Computed values

Calculations on LaInSe2 [P21] with rMS-RPBEl yield a volume per atom of 28.5 Å^3/atom.
Calculations on wurtzite magnesium selenide [P63mc] (+2.25% uniaxial deformation along [1-100], cell otherwise fixed) with DFT-PBEsol (remark: without LO-TO splitting) yield a maximum zone-center phonon frequency (no LO-TO splitting) of 278 cm^-1.
Calculations on CSi9 [R3m] with DFT-PBEsol yield an electronic DOS in a window of about ±0.2 eV centered on the Fermi energy of 0.081 states/eV per atom, a shear modulus (VRH average) of 58.19 GPa, an isotropic Young's modulus in the Voigt–Reuss–Hill (VRH) scheme of 146.0 GPa, a stiffness matrix element C11 of 167.3 GPa, a stiffness matrix element C12 of 61.10 GPa and a stiffness matrix element C13 of 52.93 GPa.
Calculations on B1 indium nitride (under biaxial strain of -0.8% in the (110) plane) with PET-OMAD-S (machine-learned potential) (remark: without LO-TO splitting) yield a maximum zone-center phonon frequency (no LO-TO splitting) of 320 cm^-1. Experiment gives InN (F-43m) a highest zone-centre phonon of 457 cm⁻¹ (film, Raman scattering).
Calculations on MgHg3RhNi intermetallic [C2/m] with MACE-MPA-0 (machine-learned potential) yield a softest optical mode frequency at q = 0 (negative if unstable) of 25.93 cm^-1.
With DFT-HSE06, we obtain for NbCoRuSi2 [I-4m2] (remark: doubtful: the cells may be in different spin or electronic states, so their differences needn't come from the stated change) an electronic DOS in a window of about ±0.2 eV centered on the Fermi energy of 0.385 states/eV per atom.
With DFT-r2SCAN, we obtain for ordered PbGe0.5Si4.5 [P3m1] (remark: without LO-TO splitting) a maximum zone-center phonon frequency (no LO-TO splitting) of 468 cm^-1.
Calculations on B2 VRu (+3% [111] uniaxial strain) with DFT (LDA) yield an electronic DOS in a window of about ±0.2 eV centered on the Fermi energy of 1.586 states/eV per atom, an average band velocity magnitude at EF of 3.060 10⁵ m/s, an E(ε) − E(0) of 9.409 meV per atom and a uniaxial stress (+ tensile, − compressive) of 8.074 GPa.
With HISS, we obtain for the magnesium vanadium oxide Mg2VO4 [C2/m] a volume per atom of 11.2 Å^3/atom.
With r²SCAN+D3(BJ), we obtain for AgScGeO4 [I-4] (in the AgAlGeO4 lattice) an average ε∞ of 3.477, a static refractive index n(0) averaged over directions of 1.865 and a birefringence Δn (ne − no) of -0.047.
Calculations on the magnesium thallium bismuth chloride MgTlBiCl6 [P312] with DFT-HSE06 yield a volume per atom of 32.1 Å^3/atom.
Calculations on VNi5 [F-43m] (on the lattice of ZrNi5) with DFT-HSE06 yield an electronic DOS in a window of about ±0.2 eV centered on the Fermi energy of 0.569 states/eV per atom.
Calculations on PtCoO2 delafossite ((0001) plane strained biaxially by +2.4%, remaining dimensions unchanged) with vdW-DF-cx (remark: doubtful: the average over energy may be far from the value at the Fermi level itself, and can even change the other way) yield an electronic DOS in a window of about ±0.2 eV centered on the Fermi energy of 0.201 states/eV per atom.
With LMBJ, we obtain for the calcium magnesium sulfide CaMgS2 [Cmcm] a mh* (harmonic average over directions) of 0.702 mₑ.
Calculations on ordered Sn0.5Si0.125Ge0.375 [Cm] with DFT-r2SCAN yield a cell length a of 16.03 Å, a b of 4.294 Å, a unit-cell parameter c of 7.436 Å, a ρ of 5.278 g/cm³, an average nearest-neighbor distance of 2.540 Å and a conventional unit-cell parameter β of 117.6 degrees.
Calculations on NaLiSeO4 [I-4] with DFT-PBEsol (remark: without LO-TO splitting) yield a maximum zone-center phonon frequency (no LO-TO splitting) of 843 cm^-1.
With DFT-HSE06, we obtain for AlBP2 [P3m1] (+2% [11-20] uniaxial strain) a calculated lowest direct band-gap energy E_dir of 1.912 eV.
Calculations on the nickel palladium platinum antimonide NiPd2Pt3Sb6 [R-3] with MACE-MPA-0 (machine-learned potential) yield an aggregate shear-wave velocity VS of 1.787 km/s and a θD from the mean sound velocity of 218.1 K.
With evGW0@PBEsol, we obtain for the calcium thallium iodide CaTl2I4 [C2/m] (-1.2% [010] uniaxial strain) a calculated lowest direct band-gap energy E_dir of 4.090 eV.
With PET-OMAD-S (machine-learned potential), we obtain for ordered Mg0.5Cd0.5Se0.5S0.5 [Pmm2] (under biaxial strain of -0.75% in the (001) plane) an E(ε) − E(0) of 0.945 meV per atom and a ⟨σ∥⟩ (tension positive) of -1.016 GPa.
Calculations on MoRuNi2 [Pmm2] with BLYP yield an electronic DOS in a window of about ±0.2 eV centered on the Fermi energy of 0.996 states/eV per atom and an average band velocity magnitude at EF of 2.673 10⁵ m/s.
Calculations on the titanium tantalum gallium carbide TiTaGaC [P-3m1] (in the HfTaGaC lattice) with DFT-r2SCAN yield a softest optical mode frequency at q = 0 (negative if unstable) of 67.20 cm^-1.
Calculations on ordered Sr0.5Ca1.5Zn3Ga [R3m] with DFT-r2SCAN yield an enthalpy of formation of -0.31 eV per atom.
Calculations on Sn3Si2Ge [Imm2] (-1.5% biaxial strain in the (001) plane) with GFN1-xTB (tight binding) yield an E(ε) − E(0) of 3.277 meV per atom and a ⟨σ∥⟩ (tension positive) of -1.270 GPa.